First-principles data

With DFT-PBEsol, we obtain for Ag4InBi (space group F-43m) a mean atomic volume of 20.1 Å³ per atom. Calculations on LiAg2SbCl6 (space group R3, No. 146) with WC yield a mean atomic volume of 22.9 Å³ per atom. With DFT (r2SCAN), we obtain for Ir2TiGa (space group Fm-3m, No. 225) a mean atomic volume of 14.4 Å³ per atom. Calculations on Ba2CoAuN2 (space group Pmmm, No. 47) with DFT-PBEsol yield a mean atomic volume of 19.5 Å³ per atom. Calculations on TiIr (space group P4/mmm) (-0.8% uniaxial strain along [001]) with hybrid DFT (HSE06) yield a mean atomic volume of 14.7 Å³ per atom. In the lab, unstrained TiIr (P4/mmm) shows a volume of 15.21 Å³/atom (diffraction). With SOGGA11, we obtain for WO3 (tungsten(VI) oxide) (space group P-421m, No. 113) a mean atomic volume of 14.4 Å³ per atom. In the lab, WO3 (P21/c) shows a volume of 13.24 Å³/atom (diffraction). With PET-OMat-S (machine-learned potential), we obtain for Rh6CuNiAl4 (space group I4/mmm) (-2.4% biaxial strain in the (001) plane) a mean atomic volume of 13.1 Å³ per atom. With hybrid DFT (HSE06), we obtain for Be2Zn3S3Te2 (space group R3m, No. 160) a mean atomic volume of 21.1 Å³ per atom. With WC, we obtain for YCo (space group Cmcm, No. 63) a mean atomic volume of 19.0 Å³ per atom. Calculations on RhPd5 (space group Cmmm, No. 65) with r2SCAN+SOC yield a mean atomic volume of 14.7 Å³ per atom. Calculations on SnPt2S2Se4 (space group P3m1, No. 156) with rev-vdW-DF2 yield a mean atomic volume of 21.6 Å³ per atom. With MACE-MPA-0 (machine-learned potential), we obtain for VSi4 (space group Im-3m) a mean atomic volume of 15.8 Å³ per atom. Calculations on W5Ta (space group P4/mmm) with SG4 yield a mean atomic volume of 16.0 Å³ per atom. Calculations on MgMnRu4Ga2 (space group Immm) with DFT-PBEsol yield a mean atomic volume of 13.5 Å³ per atom. With PET-OMAD-S (machine-learned potential), we obtain for K2PtCl6-type rubidium hexachlorotellurate a mean atomic volume of 29.6 Å³ per atom. As measured, Rb2TeCl6 (Fm-3m) has a volume of 29.77 Å³/atom (diffraction). Calculations on alpha-niobium dioxide ((001) biaxial strain, ε = -1%) with DFT-PBEsol yield a mean atomic volume of 11.5 Å³ per atom. Experiment gives unstrained NbO2 (I41/a) a volume of 11.69 Å³/atom (diffraction). Calculations on TiAlMo5 (space group Fmm2, No. 42) (at 1.5 gigapascals) with DFT (r2SCAN) yield a mean atomic volume of 15.5 Å³ per atom. Calculations on WCo3 (space group P-6m2) with rVV10 yield a mean atomic volume of 12.6 Å³ per atom. Experimentally, WCo3 (P63/mmc) has a volume of 11.69 Å³/atom (diffraction). With DFT-PBEsol, we obtain for CdAl4P4S (space group R3m, No. 160) a mean atomic volume of 21.1 Å³ per atom. With DFT-PBEsol, we obtain for Ga2As2Se3Te3 (space group P2/m, No. 10) ([010] axis strained uniaxially by +1%) a mean atomic volume of 24.2 Å³ per atom. With SOGGA11, we obtain for Hg2Cd3Se4Te (space group Imm2, No. 44) ((100) biaxial strain, ε = -2%) a mean atomic volume of 32.5 Å³ per atom. Calculations on TiCoP (space group F-43m, No. 216) with DFT (LDA) yield a mean atomic volume of 12.8 Å³ per atom. Calculations on Ca4Ni4Ga (space group C2/m, No. 12) with DFT (r2SCAN) yield a mean atomic volume of 20.2 Å³ per atom. With r2SCAN+rVV10, we obtain for PdGeS2Te (space group C2/m, No. 12) a mean atomic volume of 24.2 Å³ per atom.